Relaxed structures from a DFT study of Li on Y's site in YOF (R-3m)

They can include metastable forms and reference structures, such as a clean host or a free molecule. Learned potentials proposed many of the starting structures, and made any amorphous part.

A periodic cell (F22LiO22Y21, charge +3, net moment 1 μB), relaxed in HSE06 with forces of up to 0.21 eV/Å left:
66
Lattice="7.5924 -6.5752 0 -7.5924 -2.1917 6.2998 -1.8981 -7.6711 -6.2998" pbc="T T T"
F -0.342 -8.571 -5.237
Y 3.558 -13.007 -4.845
Y -1.878 -10.083 -4.491
Y 1.871 -9.753 -4.516
O 0.128 -10.991 -3.982
O 3.708 -10.974 -4.048
O 1.969 -14.189 -3.921
O 1.842 -7.547 -3.929
O -1.89 -7.254 -2.869
O -3.001 -6.59 -2.633
O -0.769 -6.641 -2.537
O 5.674 -9.762 -2.412
O -0.036 -13.2 -2.256
O -1.871 -10.074 -2.29
O 2 -9.813 -2.249
Y 0.074 -10.978 -1.759
Y -3.816 -11.002 -1.748
Y 3.901 -10.825 -1.719
Y -5.759 -7.807 -1.737
Y 2.064 -7.735 -1.676
Y -0.085 -4.208 -1.722
F 2.287 -12.275 -1.161
F 1.523 -5.654 -1.163
Li -1.88 -8.559 -1.052
F -3.824 -8.738 -0.769
F -7.548 -8.818 -0.701
F 0.065 -8.741 -0.712
F -0.054 -2.166 -0.701
F -1.986 -12.227 -0.59
F 3.996 -8.656 -0.62
F -1.882 -5.128 -0.579
F -5.875 -11.991 -0.542
F 3.591 -4.571 0.482
F 0.124 -11.093 0.55
F -5.707 -7.576 0.609
F -3.966 -4.323 0.628
F -3.846 -10.908 0.71
F -1.915 -7.671 0.662
F 2.006 -7.564 0.675
F 0.178 -4.361 0.691
F -1.913 -14.556 0.858
F -1.477 -0.859 1.108
Y -7.422 -8.615 1.532
Y -1.91 -12.042 1.685
Y -3.75 -8.731 1.688
Y 0.016 -8.701 1.665
Y -1.949 -5.522 1.679
Y 3.812 -8.788 1.767
Y 1.884 -5.5 1.822
Y -5.697 -5.416 1.758
O -1.836 -9.857 2.178
O -3.847 -6.562 2.239
O -1.932 -3.352 2.239
O 1.877 -9.805 2.269
O -7.589 -6.587 2.323
O -0.034 -6.542 2.273
O -3.741 -8.769 3.949
O 0.011 -8.72 3.951
O -1.99 -5.491 4.001
O -5.731 -5.417 3.975
O -3.811 -2.258 3.977
Y -1.837 -9.795 4.424
Y -3.871 -6.566 4.459
Y -0.07 -6.562 4.498
Y -5.732 -3.275 4.502
F -1.927 -7.684 5.556

A periodic cell (F22LiO22Y21, charge +2), relaxed in HSE06 with forces of up to 0.15 eV/Å left:
66
Lattice="7.5924 -6.5752 0 -7.5924 -2.1917 6.2998 -1.8981 -7.6711 -6.2998" pbc="T T T"
F -0.337 -8.623 -5.298
Y 3.643 -13.01 -4.769
Y -1.897 -10.093 -4.505
Y 1.855 -9.781 -4.536
O 0.099 -11.008 -3.982
O 3.694 -10.932 -4.044
O 1.831 -7.585 -3.992
O 1.986 -14.205 -3.909
O -2.52 -6.27 -2.963
O -1.497 -7.231 -2.76
O 5.678 -9.766 -2.404
O -0.27 -6.585 -2.363
O -0.061 -13.213 -2.267
O -1.903 -10.067 -2.321
O 1.961 -9.802 -2.243
Y -3.831 -10.997 -1.758
Y 0.026 -10.978 -1.758
Y 3.903 -10.845 -1.74
Y -5.826 -7.836 -1.713
Y 1.913 -7.695 -1.728
Y -0.107 -4.293 -1.736
F 2.319 -12.326 -1.212
Li -1.895 -8.421 -1.176
F 1.704 -5.558 -0.934
F -3.856 -8.677 -0.822
F -7.58 -8.854 -0.681
F 0.015 -8.803 -0.68
F -0.082 -2.206 -0.701
F -1.979 -12.164 -0.626
F -5.894 -12.014 -0.568
F 3.987 -8.659 -0.602
F -1.921 -5.135 -0.552
F 0.128 -11.11 0.541
F -5.78 -7.603 0.643
F 3.671 -4.487 0.573
F -4.022 -4.338 0.625
F -1.919 -14.451 0.681
F -3.865 -10.899 0.652
F -1.944 -7.671 0.668
F 1.967 -7.612 0.685
F 0.123 -4.387 0.725
F -1.416 -0.837 1.116
Y -1.928 -12.058 1.682
Y -7.54 -8.653 1.65
Y -3.796 -8.746 1.672
Y -0.017 -8.721 1.67
Y -1.961 -5.534 1.693
Y 3.762 -8.804 1.76
Y 1.894 -5.512 1.793
Y -5.727 -5.442 1.766
O -1.876 -9.865 2.181
O -1.974 -3.353 2.23
O 1.837 -9.829 2.295
O -7.625 -6.56 2.297
O -3.862 -6.576 2.257
O -0.043 -6.563 2.273
O -3.806 -8.785 3.932
O -0.036 -8.733 3.965
O -5.759 -5.455 3.979
O -1.998 -5.503 4.014
O -3.855 -2.283 3.979
Y -1.893 -9.816 4.433
Y -3.894 -6.588 4.5
Y -0.084 -6.566 4.518
Y -5.779 -3.305 4.53
F -1.982 -7.72 5.58

A periodic cell (F22LiO22Y21, charge +1, net moment 1 μB), relaxed in HSE06:
66
Lattice="7.5924 -6.5752 0 -7.5924 -2.1917 6.2998 -1.8981 -7.6711 -6.2998" pbc="T T T"
F -0.476 -8.502 -5.138
Y 3.664 -13.05 -4.737
Y -1.904 -10.099 -4.549
Y 1.934 -9.831 -4.544
O 0.094 -11.008 -4.037
O 3.789 -10.973 -3.98
O -2.537 -7.253 -2.872
O -1.885 -10.043 -2.356
O 5.706 -9.799 -2.367
O -3.619 -6.676 -2.41
O 0.15 -6.469 -2.437
O -0.02 -13.208 -2.308
O 1.951 -9.784 -2.283
Y -3.8 -10.97 -1.766
Y 0.042 -10.965 -1.778
Y 1.866 -7.598 -1.792
Y -0.021 -4.402 -1.785
Y 3.859 -10.787 -1.701
Y -5.777 -7.778 -1.728
Li -1.789 -8.29 -1.287
F 2.089 -12.157 -0.974
F -7.549 -8.833 -0.714
F -3.858 -8.806 -0.728
F 0.023 -8.784 -0.725
F 1.923 -5.454 -0.694
F -1.938 -5.269 -0.669
F 0.032 -2.193 -0.699
F -1.881 -12.209 -0.636
F -5.93 -11.929 -0.557
F 3.994 -8.692 -0.625
F -3.765 -11.023 0.63
F 0.094 -10.991 0.566
F -5.715 -7.599 0.64
F 3.833 -4.362 0.614
F -3.918 -4.331 0.645
F -1.894 -7.682 0.653
F 1.942 -7.656 0.655
F 0.043 -4.41 0.699
F -1.888 -14.529 0.834
F -1.589 -0.947 0.962
Y 0.004 -8.737 1.645
Y -1.89 -12.04 1.695
Y -3.745 -8.76 1.655
Y 3.792 -8.774 1.735
Y -7.426 -8.635 1.727
Y -1.932 -5.529 1.661
Y 1.897 -5.511 1.728
Y -5.694 -5.436 1.709
O -5.625 -9.853 2.189
O -1.858 -9.867 2.211
O -3.811 -6.573 2.229
O -7.601 -6.483 2.234
O -1.962 -3.356 2.237
O 1.878 -9.832 2.269
O -0.018 -6.568 2.264
O 3.824 -6.543 2.31
O -3.769 -8.759 3.935
O -0.01 -8.744 3.947
O -5.697 -5.471 3.936
O -1.954 -5.487 4.011
O -3.816 -2.227 3.953
Y -1.863 -9.83 4.461
Y -3.842 -6.587 4.48
Y -0.033 -6.575 4.5
Y -5.744 -3.298 4.484
F -1.917 -7.701 5.585

A periodic cell (F22LiO22Y21), relaxed in HSE06 with forces of up to 0.51 eV/Å left:
66
Lattice="7.5924 -6.5752 0 -7.5924 -2.1917 6.2998 -1.8981 -7.6711 -6.2998" pbc="T T T"
F -0.153 -8.684 -5.489
Y 3.728 -13.122 -4.7
Y -1.951 -9.915 -4.513
Y 1.886 -9.831 -4.529
O 0.02 -10.952 -4.012
O -1.98 -7.632 -3.981
O 1.907 -7.641 -4.029
O 1.921 -14.2 -3.903
O 3.77 -11.013 -3.917
O -2.828 -7.152 -2.861
O -1.918 -9.976 -2.339
O 1.885 -9.815 -2.26
O 5.697 -9.771 -2.328
O 0.066 -6.537 -2.287
O -0.03 -13.136 -2.239
Y -0.062 -10.902 -1.758
Y 5.698 -7.621 -1.777
Y -3.806 -10.923 -1.735
Y 3.852 -10.754 -1.688
Y -5.828 -7.828 -1.673
Y 1.87 -7.616 -1.738
Y -0.064 -4.417 -1.699
Li -1.513 -7.838 -1.598
F 2.533 -12.421 -1.219
F -7.621 -8.799 -0.686
F 3.815 -8.711 -0.682
F -0.037 -2.173 -0.676
F -1.938 -12.051 -0.646
F -5.797 -12.022 -0.62
F -4.013 -8.81 -0.633
F 0.009 -8.784 -0.639
F 1.916 -5.458 -0.64
F -1.997 -5.264 -0.627
F 0.188 -11.127 0.527
F -1.913 -14.252 0.696
F -3.814 -11.017 0.724
F -1.925 -7.624 0.736
F 1.927 -7.636 0.727
F 5.664 -7.638 0.697
F -5.823 -7.544 0.702
F 0.008 -4.369 0.728
F 3.799 -4.373 0.693
F -4.005 -4.328 0.682
Y -1.914 -12.062 1.734
Y -3.778 -8.736 1.691
Y -0.027 -8.703 1.707
Y -1.936 -5.488 1.71
Y 3.745 -8.775 1.76
Y -7.579 -8.711 1.837
Y -5.736 -5.465 1.827
Y 1.893 -5.453 1.782
O -1.869 -9.864 2.224
O 1.808 -9.843 2.334
O -7.65 -6.542 2.349
O -3.833 -6.548 2.303
O -0.009 -6.534 2.307
O -1.974 -3.296 2.263
O -3.787 -8.741 3.976
O -0.043 -8.715 4.006
O -5.733 -5.485 4.033
O -1.94 -5.453 4.013
O -3.871 -2.259 3.979
Y -3.827 -6.556 4.554
Y -0.043 -6.529 4.559
Y -5.776 -3.303 4.581
F -1.922 -7.642 5.595

A periodic cell (F22LiO22Y21, charge -1, net moment 1 μB), relaxed in HSE06 with forces of up to 0.13 eV/Å left:
66
Lattice="7.5924 -6.5752 0 -7.5924 -2.1917 6.2998 -1.8981 -7.6711 -6.2998" pbc="T T T"
F -0.049 -8.744 -5.593
Y 1.905 -9.849 -4.567
Y 3.726 -13.112 -4.544
Y -1.898 -9.959 -4.548
O -1.894 -7.68 -4.101
O 0.029 -10.969 -4.018
O 3.792 -10.949 -4.026
O 1.926 -7.671 -4.034
O -1.901 -9.89 -2.371
O -3.796 -6.573 -2.363
O 0.018 -6.572 -2.368
O 0.008 -13.141 -2.293
O -5.703 -9.869 -2.33
O 1.917 -9.862 -2.322
O 5.685 -9.863 -2.322
Y -3.777 -10.913 -1.759
Y 1.854 -7.676 -1.753
Y 5.684 -7.672 -1.751
Y 3.821 -11.006 -1.748
Y -0.009 -10.905 -1.748
Y -5.638 -7.669 -1.746
Li -1.913 -7.645 -1.694
Y -0.036 -4.435 -1.748
F -1.897 -12.065 -0.691
F 1.909 -12.052 -0.695
F -5.715 -12.039 -0.685
F -7.575 -8.769 -0.705
F 3.814 -8.761 -0.68
F 1.892 -5.481 -0.693
F -0.016 -2.202 -0.7
F -3.896 -8.821 -0.644
F 0.095 -8.82 -0.645
F -1.898 -5.371 -0.637
F -1.892 -14.302 0.705
F -3.778 -10.989 0.686
F -0.012 -10.986 0.692
F 1.915 -7.65 0.697
F -5.708 -7.636 0.708
F 5.732 -7.642 0.711
F -3.84 -4.377 0.7
F 0.033 -4.391 0.711
F 3.791 -4.384 0.684
F -1.9 -7.668 0.769
Y -1.901 -12.055 1.735
Y -3.764 -8.757 1.708
Y -0.024 -8.75 1.703
Y 3.786 -8.773 1.728
Y -5.706 -5.457 1.746
Y -1.914 -5.511 1.716
Y -7.512 -8.722 1.754
Y 1.9 -5.488 1.759
O -1.896 -9.876 2.292
O 1.877 -9.85 2.291
O -7.596 -6.557 2.289
O -3.817 -6.565 2.296
O 0.009 -6.568 2.302
O 3.786 -6.58 2.286
O -1.919 -3.31 2.263
O -3.799 -8.762 3.993
O -0.013 -8.76 3.999
O -5.708 -5.477 4.002
O -1.901 -5.476 3.999
Y -3.803 -6.57 4.543
Y -5.71 -3.281 4.548
Y 0.005 -6.567 4.552
F -1.91 -7.664 5.6

A periodic cell (F22LiO22Y21, charge -2), relaxed in HSE06:
66
Lattice="7.5924 -6.5752 0 -7.5924 -2.1917 6.2998 -1.8981 -7.6711 -6.2998" pbc="T T T"
F 0.032 -8.794 -5.634
Y 1.924 -9.87 -4.556
Y 3.826 -13.174 -4.511
Y -1.893 -9.846 -4.528
O -1.89 -7.677 -4.115
O 0.035 -10.95 -4.005
O 3.819 -10.968 -4.004
O 1.917 -7.688 -4.024
O 0.012 -13.139 -2.283
O -5.716 -9.877 -2.322
O -1.9 -9.924 -2.331
O 1.923 -9.872 -2.316
O 5.686 -9.85 -2.301
O -3.846 -6.556 -2.31
O 0.065 -6.549 -2.318
Li -1.895 -7.69 -2.134
Y -3.768 -10.915 -1.759
Y 3.817 -11.014 -1.736
Y -0.017 -10.906 -1.743
Y -5.643 -7.667 -1.734
Y 1.855 -7.677 -1.749
Y 5.681 -7.671 -1.741
Y -0.034 -4.438 -1.725
F -5.684 -12.06 -0.7
F -1.899 -12.059 -0.686
F 1.884 -12.034 -0.656
F -7.591 -8.779 -0.698
F 3.785 -8.775 -0.683
F 1.922 -5.461 -0.659
F -0.017 -2.177 -0.69
F -3.943 -8.851 -0.614
F 0.128 -8.844 -0.621
F -1.898 -5.328 -0.609
F -1.886 -14.222 0.672
F -3.775 -11.004 0.699
F -0.032 -10.986 0.717
F 5.657 -7.677 0.672
F -5.733 -7.634 0.719
F 1.916 -7.64 0.707
F -3.847 -4.382 0.721
F 0.044 -4.369 0.72
F 3.817 -4.382 0.695
F -1.907 -7.659 0.825
Y -3.787 -8.75 1.716
Y 3.779 -8.772 1.737
Y -0.036 -8.743 1.709
Y -1.902 -5.493 1.718
Y -1.902 -12.058 1.752
Y -7.606 -8.783 1.783
Y -5.727 -5.476 1.761
Y 1.92 -5.466 1.765
O -1.912 -9.871 2.304
O 1.862 -9.856 2.294
O -7.616 -6.569 2.315
O -3.825 -6.559 2.311
O 0.024 -6.556 2.305
O 3.796 -6.59 2.3
O -1.92 -3.286 2.271
O -3.802 -8.76 4.005
O -0.016 -8.756 4
O -5.709 -5.476 4.019
O -1.893 -5.479 3.997
Y -3.797 -6.57 4.556
Y 0.008 -6.561 4.558
Y -5.711 -3.281 4.555
F -1.896 -7.664 5.603

A periodic cell (F22LiO22Y21, charge +4), relaxed in HSE06 with forces of up to 0.27 eV/Å left:
66
Lattice="7.5924 -6.5752 0 -7.5924 -2.1917 6.2998 -1.8981 -7.6711 -6.2998" pbc="T T T"
F -0.341 -8.575 -5.249
Y 3.521 -13.022 -4.91
Y -1.885 -10.078 -4.52
Y 1.862 -9.77 -4.508
O 3.74 -11.054 -3.981
O 0.105 -10.982 -3.967
O 1.968 -14.179 -3.93
O 1.836 -7.566 -3.931
O -1.911 -7.21 -2.951
O -0.841 -6.657 -2.567
O -2.996 -6.634 -2.637
O 5.685 -9.755 -2.408
O -0.033 -13.179 -2.255
O -1.877 -9.967 -2.308
O 1.995 -9.814 -2.249
Y -3.83 -10.99 -1.751
Y 0.068 -10.964 -1.75
Y 3.898 -10.787 -1.673
Y -5.777 -7.789 -1.748
Y 2.089 -7.732 -1.667
Y -0.068 -4.172 -1.668
F 2.328 -12.281 -1.163
F 1.496 -5.674 -1.172
Li -1.889 -8.585 -0.958
F -7.555 -8.81 -0.737
F -3.826 -8.744 -0.75
F 0.06 -8.739 -0.711
F -0.048 -2.14 -0.686
F -1.981 -12.168 -0.621
F 4.002 -8.659 -0.616
F -1.881 -5.181 -0.605
F -5.869 -11.958 -0.543
F 3.578 -4.519 0.482
F 0.126 -11.184 0.572
F -5.707 -7.555 0.597
F -1.912 -7.672 0.682
F 2.008 -7.563 0.677
F 0.172 -4.362 0.682
F -3.942 -4.331 0.651
F -1.914 -14.564 0.847
F -3.84 -10.968 0.761
F -1.479 -0.847 1.1
Y -7.382 -8.646 1.461
Y -1.905 -12.049 1.692
Y -3.746 -8.745 1.696
Y 0.03 -8.689 1.674
Y -1.946 -5.517 1.681
Y 3.815 -8.78 1.767
Y 1.877 -5.495 1.823
Y -5.675 -5.423 1.763
O -1.822 -9.863 2.17
O -3.843 -6.571 2.243
O -1.92 -3.346 2.248
O 1.883 -9.812 2.26
O -0.032 -6.531 2.279
O -7.618 -6.699 2.399
O -3.737 -8.774 3.944
O 0.017 -8.707 3.943
O -1.996 -5.478 3.998
O -5.735 -5.413 3.968
O -3.807 -2.245 3.971
Y -1.824 -9.79 4.418
Y -3.87 -6.561 4.452
Y -0.07 -6.541 4.495
Y -5.727 -3.269 4.495
F -1.94 -7.67 5.518

A periodic cell (F22LiO22Y21, charge +4), relaxed in HSE06 with forces of up to 0.26 eV/Å left:
66
Lattice="7.5924 -6.5752 0 -7.5924 -2.1917 6.2998 -1.8981 -7.6711 -6.2998" pbc="T T T"
F -0.332 -8.556 -5.186
Y 3.578 -12.998 -4.851
Y -1.881 -10.065 -4.476
Y 1.849 -9.766 -4.524
O 0.11 -10.997 -3.987
O 3.693 -10.968 -4.043
O 1.991 -14.168 -3.915
O 1.863 -7.561 -3.917
O -1.966 -7.222 -2.894
O -3.085 -6.604 -2.582
O -0.844 -6.578 -2.592
O 5.681 -9.792 -2.416
O -1.877 -10.053 -2.284
O 1.985 -9.825 -2.256
O -0.013 -13.194 -2.248
Y -3.816 -11.002 -1.753
Y 0.056 -10.97 -1.759
Y 3.88 -10.833 -1.742
Y -5.751 -7.798 -1.732
Y 2.084 -7.74 -1.663
Y -0.163 -4.26 -1.592
F 1.536 -5.652 -1.145
F 2.262 -12.247 -0.995
Li -1.875 -8.545 -1.039
F -7.572 -8.836 -0.689
F -3.824 -8.753 -0.746
F 0.077 -8.74 -0.714
F 4 -8.646 -0.652
F -0.014 -2.173 -0.705
F -2.005 -12.228 -0.599
F -1.924 -5.196 -0.573
F 3.615 -4.577 0.47
F 0.075 -11.147 0.556
F -5.708 -7.604 0.607
F -3.887 -4.255 0.613
F -3.884 -10.947 0.691
F -1.897 -7.678 0.673
F 2.019 -7.562 0.678
F 0.144 -4.37 0.71
F -1.836 -14.438 0.992
F -1.49 -0.865 1.082
Y 0.02 -8.695 1.648
Y -7.376 -8.645 1.556
Y -5.607 -5.376 1.555
Y -1.945 -12.016 1.676
Y -3.743 -8.732 1.674
Y -1.923 -5.519 1.697
Y 3.844 -8.754 1.757
Y 1.905 -5.5 1.823
O -1.85 -9.868 2.173
O 1.901 -9.818 2.227
O -3.839 -6.547 2.212
O -0.013 -6.543 2.278
O -1.924 -3.343 2.258
O -7.374 -6.547 2.47
O -5.855 -5.504 3.838
O -3.719 -8.753 3.946
O 0.013 -8.724 3.923
O -1.997 -5.503 4
O -3.825 -2.245 3.976
Y -1.828 -9.8 4.422
Y -3.864 -6.595 4.435
Y -5.756 -3.254 4.44
Y -0.054 -6.554 4.491
F -1.866 -7.677 5.562
F -4.12 -4.407 5.672

A periodic cell (F22LiO22Y21, charge +4), relaxed in DD-RSH-CAM with forces of up to 0.40 eV/Å left:
66
Lattice="7.5924 -6.5752 0 -7.5924 -2.1917 6.2998 -1.8981 -7.6711 -6.2998" pbc="T T T"
F -0.351 -8.549 -5.146
Y 3.506 -13.007 -4.922
Y -1.877 -10.087 -4.493
Y 1.876 -9.751 -4.499
O 3.732 -11.055 -3.987
O 0.131 -10.99 -3.971
O 1.963 -14.177 -3.939
O 1.841 -7.536 -3.931
O -1.913 -7.174 -2.9
O -2.961 -6.643 -2.591
O -0.879 -6.666 -2.53
O 5.687 -9.734 -2.406
O -0.042 -13.189 -2.254
O -1.876 -10.041 -2.285
O 2 -9.787 -2.245
Y -3.829 -11.006 -1.757
Y 0.072 -10.969 -1.758
Y -5.789 -7.796 -1.757
Y 3.895 -10.75 -1.678
Y 2.111 -7.717 -1.665
Y -0.062 -4.132 -1.669
F 2.395 -12.311 -1.276
F 1.445 -5.686 -1.244
Li -1.894 -8.715 -0.903
F -7.542 -8.828 -0.728
F -3.836 -8.779 -0.735
F 0.055 -8.774 -0.688
F -0.041 -2.106 -0.688
F -2.026 -12.24 -0.583
F 4.006 -8.636 -0.613
F -1.877 -5.129 -0.609
F -5.879 -11.937 -0.523
F 3.562 -4.573 0.441
F 0.13 -11.228 0.538
F -5.72 -7.524 0.565
F -3.973 -4.334 0.63
F -1.918 -7.677 0.665
F 2.005 -7.544 0.664
F 0.195 -4.339 0.67
F -3.834 -10.953 0.781
F -1.912 -14.617 0.9
F -1.432 -0.81 1.199
Y -7.366 -8.619 1.449
Y -1.906 -12.057 1.696
Y -3.744 -8.744 1.69
Y 0.033 -8.672 1.667
Y -1.957 -5.516 1.663
Y 3.81 -8.788 1.759
Y 1.874 -5.487 1.825
Y -5.697 -5.424 1.766
O -1.81 -9.855 2.156
O 1.876 -9.809 2.249
O -3.852 -6.571 2.228
O -1.933 -3.353 2.23
O -0.041 -6.52 2.265
O -7.614 -6.691 2.404
O -3.724 -8.763 3.943
O 0.02 -8.698 3.931
O -2.006 -5.486 3.982
O -5.728 -5.397 3.971
O -3.809 -2.244 3.953
Y -1.815 -9.776 4.394
Y -3.869 -6.557 4.435
Y -0.08 -6.542 4.481
Y -5.722 -3.257 4.477
F -1.926 -7.673 5.522

A periodic cell (F22LiO22Y21, charge +4), relaxed in DD-RSH-CAM with forces of up to 0.10 eV/Å left:
66
Lattice="7.5924 -6.5752 0 -7.5924 -2.1917 6.2998 -1.8981 -7.6711 -6.2998" pbc="T T T"
F -0.341 -8.558 -5.117
Y 3.511 -13.013 -4.922
Y -1.874 -10.091 -4.473
Y 1.875 -9.734 -4.498
O 3.737 -11.057 -3.982
O 0.15 -10.993 -3.977
O 1.964 -14.186 -3.939
O 1.848 -7.524 -3.936
O -1.893 -7.185 -2.884
O -2.959 -6.613 -2.536
O -0.834 -6.637 -2.476
O 5.687 -9.728 -2.408
O -0.044 -13.194 -2.256
O -1.87 -10.097 -2.272
O 2.005 -9.774 -2.246
Y -3.831 -11.022 -1.754
Y 0.091 -10.979 -1.768
Y -5.797 -7.809 -1.759
Y 3.892 -10.734 -1.67
Y 2.115 -7.706 -1.668
Y -0.059 -4.113 -1.659
F 2.399 -12.314 -1.317
F 1.427 -5.687 -1.249
Li -1.89 -8.739 -0.916
F -3.826 -8.76 -0.766
F -7.553 -8.837 -0.724
F 0.037 -8.769 -0.71
F -0.042 -2.088 -0.688
F -2.062 -12.292 -0.554
F 4.014 -8.623 -0.61
F -1.873 -5.085 -0.587
F -5.876 -11.953 -0.522
F 3.561 -4.61 0.425
F 0.13 -11.231 0.525
F -1.923 -7.671 0.65
F -5.732 -7.519 0.557
F -3.992 -4.33 0.618
F 1.995 -7.549 0.658
F 0.212 -4.326 0.67
F -3.845 -10.941 0.763
F -1.912 -14.623 0.932
F -1.418 -0.81 1.243
Y -7.376 -8.621 1.45
Y 0.028 -8.669 1.65
Y -1.909 -12.065 1.692
Y -3.742 -8.738 1.675
Y -1.968 -5.516 1.663
Y 3.81 -8.79 1.762
Y 1.883 -5.491 1.821
Y -5.705 -5.424 1.775
O -1.814 -9.854 2.145
O 1.868 -9.809 2.244
O -3.863 -6.57 2.223
O -1.936 -3.357 2.225
O -0.044 -6.513 2.254
O -7.618 -6.69 2.408
O -3.723 -8.757 3.932
O 0.02 -8.691 3.912
O -2.014 -5.494 3.973
O -5.725 -5.394 3.975
O -3.811 -2.256 3.957
Y -1.814 -9.768 4.381
Y -3.869 -6.559 4.434
Y -0.084 -6.54 4.474
Y -5.728 -3.252 4.47
F -1.909 -7.681 5.526

A periodic cell (F22LiO22Y21, charge +3, net moment 1 μB), relaxed in DD-RSH-CAM with forces of up to 0.31 eV/Å left:
66
Lattice="7.5924 -6.5752 0 -7.5924 -2.1917 6.2998 -1.8981 -7.6711 -6.2998" pbc="T T T"
F -0.351 -8.564 -5.196
Y 3.56 -13.007 -4.846
Y -1.875 -10.089 -4.49
Y 1.875 -9.746 -4.513
O 3.704 -10.971 -4.052
O 0.136 -10.994 -3.978
O 1.965 -14.189 -3.917
O 1.848 -7.54 -3.93
O -1.893 -7.236 -2.854
O -2.978 -6.58 -2.64
O -0.793 -6.631 -2.549
O 5.673 -9.757 -2.417
O -0.041 -13.204 -2.254
O -1.871 -10.098 -2.287
O 2.004 -9.802 -2.252
Y 0.081 -10.979 -1.761
Y -3.821 -11.006 -1.748
Y 3.901 -10.816 -1.719
Y -5.767 -7.812 -1.734
Y 2.073 -7.73 -1.674
Y -0.085 -4.198 -1.723
F 2.305 -12.284 -1.206
F 1.509 -5.657 -1.203
Li -1.884 -8.586 -1.035
F -3.833 -8.761 -0.757
F -7.539 -8.828 -0.693
F 0.066 -8.763 -0.696
F -0.052 -2.163 -0.712
F -2.005 -12.247 -0.58
F 3.99 -8.658 -0.626
F -1.88 -5.084 -0.564
F -5.881 -11.981 -0.534
F 0.131 -11.112 0.537
F 3.594 -4.596 0.47
F -5.715 -7.57 0.601
F -3.979 -4.323 0.623
F -3.844 -10.907 0.721
F -1.918 -7.679 0.673
F 2.006 -7.557 0.669
F 0.193 -4.352 0.69
F -1.91 -14.566 0.872
F -1.461 -0.854 1.14
Y -7.42 -8.609 1.531
Y -1.911 -12.041 1.683
Y -3.75 -8.729 1.685
Y 0.013 -8.692 1.664
Y -1.954 -5.521 1.679
Y 3.807 -8.792 1.765
Y 1.888 -5.499 1.827
Y -5.7 -5.415 1.763
O -1.833 -9.857 2.175
O -3.849 -6.561 2.239
O -1.934 -3.355 2.238
O 1.871 -9.802 2.264
O -7.586 -6.579 2.324
O -0.037 -6.534 2.271
O -3.735 -8.77 3.947
O 0.012 -8.716 3.945
O -1.995 -5.493 3.999
O -5.726 -5.41 3.975
O -3.813 -2.26 3.968
Y -1.833 -9.792 4.413
Y -3.871 -6.57 4.456
Y -0.076 -6.562 4.495
Y -5.732 -3.271 4.492
F -1.919 -7.689 5.56

A periodic cell (F22LiO22Y21, charge +2), relaxed in DD-RSH-CAM with forces of up to 0.21 eV/Å left:
66
Lattice="7.5924 -6.5752 0 -7.5924 -2.1917 6.2998 -1.8981 -7.6711 -6.2998" pbc="T T T"
F -0.348 -8.618 -5.264
Y 3.649 -13.011 -4.769
Y -1.896 -10.105 -4.507
Y 1.857 -9.781 -4.532
O 0.106 -11.012 -3.98
O 3.697 -10.931 -4.044
O 1.832 -7.58 -3.99
O 1.984 -14.208 -3.903
O -2.481 -6.257 -2.975
O -1.484 -7.201 -2.747
O 5.676 -9.761 -2.41
O -0.285 -6.57 -2.382
O -0.064 -13.216 -2.262
O -1.904 -10.09 -2.323
O 1.965 -9.795 -2.245
Y -3.837 -10.998 -1.756
Y 0.029 -10.976 -1.762
Y 3.905 -10.832 -1.737
Y -5.836 -7.847 -1.707
Y 1.916 -7.691 -1.729
Y -0.109 -4.286 -1.74
F 2.351 -12.346 -1.261
Li -1.899 -8.427 -1.182
F 1.697 -5.559 -0.963
F -3.869 -8.702 -0.808
F -7.574 -8.867 -0.675
F 0.016 -8.807 -0.675
F -0.079 -2.205 -0.71
F -1.993 -12.174 -0.618
F -5.906 -12.011 -0.556
F 3.988 -8.662 -0.602
F -1.919 -5.089 -0.536
F 0.139 -11.122 0.524
F -5.789 -7.599 0.638
F 3.673 -4.509 0.569
F -4.037 -4.338 0.62
F -1.917 -14.456 0.679
F -3.869 -10.9 0.661
F -1.948 -7.675 0.68
F 1.966 -7.607 0.685
F 0.137 -4.384 0.725
F -1.395 -0.832 1.147
Y -7.539 -8.646 1.643
Y -1.926 -12.055 1.68
Y -3.794 -8.74 1.673
Y -0.025 -8.709 1.672
Y -1.965 -5.537 1.695
Y 3.754 -8.815 1.762
Y 1.895 -5.511 1.8
Y -5.729 -5.442 1.773
O -1.876 -9.866 2.177
O -1.977 -3.36 2.231
O 1.826 -9.826 2.29
O -7.625 -6.553 2.294
O -3.865 -6.573 2.26
O -0.045 -6.555 2.276
O -3.804 -8.791 3.932
O -0.035 -8.73 3.963
O -5.756 -5.452 3.978
O -2.003 -5.502 4.016
O -3.859 -2.288 3.975
Y -1.891 -9.81 4.423
Y -3.895 -6.597 4.499
Y -0.092 -6.57 4.52
Y -5.781 -3.305 4.52
F -1.978 -7.727 5.588
